formula, space group, system, theory, remark, result, experiment
Rb3Ta2AsS11, Cc, -, rev-vdW-DF2, -, volume per atom 25.9 Å³/atom, "volume = 25.67 Å³/atom (100 K, diffraction)"
spinel tritin tetranitride, Fd-3m, -, revPBE+D3, -, ΔHf 0.13 eV atom⁻¹, -
Cu2ZnSnSe4, I-42m, on the r2SCAN structure, mTASK, -, theoretical E_gap 0.29 eV, "Cu2ZnSnSe4 (kesterite, I-4): band gap = 1.05 eV (direct, at zone centre, diffuse reflectance and transmission)"
rock-salt RbI, Fm-3m, -, vdW-DF-cx, -, theoretical Eg (direct) 3.95 eV, band gap = 6.1 eV (rocksalt)
Ba5In4Te4S7, Imm2, -, revTPSS, -, volume per atom 31.8 Å³/atom, "volume = 31.43 Å³/atom (293 K, diffraction)"
skutterudite iridium triarsenide, -, -, r²SCAN, -, volume per atom 19.3 Å³/atom, volume = 18.97 Å³/atom (diffraction)
orthorhombic europium manganite, -, -, revPBE+D3, -, C33 256 GPa; C44 88.5 GPa; C66 93.3 GPa, -
PtHg, P4/mmm, -, rVV10, -, ΔHf 0.05 eV atom⁻¹, -
CsLiSO4, Pnma, -, optB88-vdW, -, volume per atom 16.1 Å³/atom, volume = 16.25 Å³/atom (diffraction)
TmZn, Pm-3m, -, r2SCAN+rVV10, -, volume per atom 20.9 Å³/atom, volume = 21.70 Å³/atom (diffraction)
sulvanite Cu3VS4, -, -, rVV10, -, lattice parameter a 5.419 Å, "a = 5.38 Å (H2_4, diffraction)"
Na2SrGeS4, R3c, -, PBE+D3, -, lattice parameter a 23.344 Å; c lattice constant 6.898 Å, "a = 23.543, c = 6.946 Å (296 K, diffraction)"
LaSbS2Br2, P21/c, -, HSE06, -, theoretical E_gap 3.18 eV, -
geikielite (MgTiO3), R-3, -, BLYP, the highest polar mode's, TO phonon frequency at Γ 675 cm^-1, -
Ba3Dy2P4S16, Pbcn, -, r²SCAN, -, lattice parameter a 19.277 Å; cell length b 10.345 Å; c lattice constant 12.702 Å, "a = 19.112, b = 10.265, c = 12.602 Å (293 K, diffraction, on the paper's own axes)"
hexagonal lanthanum oxysulphide, -, -, r2SCANh, -, ΔHf -3.50 eV atom⁻¹, "formation enthalpy = -1724 kJ/mol (powder, average of compiled experimental values)"
Ag7PbP3S12, P21/c, on the r2SCAN structure, B3LYP, it relaxed far from the starting structure, theoretical Eg (direct) 3.04 eV, -
BaAg2SnS4, I222, -, r2SCAN0, -, lattice parameter a 6.866 Å; cell length b 7.198 Å; c lattice constant 8.177 Å, "a = 6.885, b = 7.122, c = 8.136 Å (single crystal, single-crystal X-ray diffraction, on the paper's own axes)"
rock-salt calcium monoselenide, Fm-3m, -, HSEsol, -, incompressibility 54 GPa, bulk modulus = 49 GPa (rock-salt)
CeNiC2, Amm2, -, r2SCANh, -, ΔHf -0.39 eV atom⁻¹, -
titanium dodecaberyllide, I4/mmm, -, vdW-DF-cx, -, incompressibility 122 GPa, "bulk modulus = 134 GPa (298 K, adiabatic)"
B2 ZrIr, -, -, r²SCAN, -, volume per atom 17.8 Å³/atom, volume = 18.26 Å³/atom (diffraction)
AgBiP2Se6, R-3, -, r2SCAN+rVV10, -, volume per atom 25.7 Å³/atom, "volume = 25.30 Å³/atom (293 K, diffraction)"
NaCl-type strontium monoxide, -, on the r2SCAN structure, HSE06 with spin-orbit coupling, -, theoretical E_gap 4.77 eV, band gap = 5.7 eV
HoIr, Pm-3m, -, rVV10, -, lattice parameter a 3.440 Å, a = 3.383 Å (diffraction)
hexagonal iron monogermanide, -, -, HSE06+D3, -, ΔHf -0.03 eV atom⁻¹, -
B27 titanium monosilicide, -, -, SCAN, -, ΔHf -0.77 eV atom⁻¹, formation enthalpy = -39.2 kcal/mol (298 K)
ammonium chloride, P-43m, -, rVV10, -, lattice parameter a 3.821 Å, -
CrB-type scandium monosilicide, Cmcm, -, PBEsol, -, ΔHf -0.91 eV atom⁻¹, -
beta-CdTeO3, Pnma, -, optB86b-vdW, -, ΔHf -1.22 eV atom⁻¹, CdTeO3 (amorphous): formation enthalpy = -618 kJ/mol
niobium(V) bromide, P-1, -, PBE0, -, theoretical Eg (direct) 3.47 eV, -
A15 Nb3Sn, Pm-3n, -, HSE06, -, volume per atom 18.4 Å³/atom, volume = 18.33 Å³/atom (diffraction)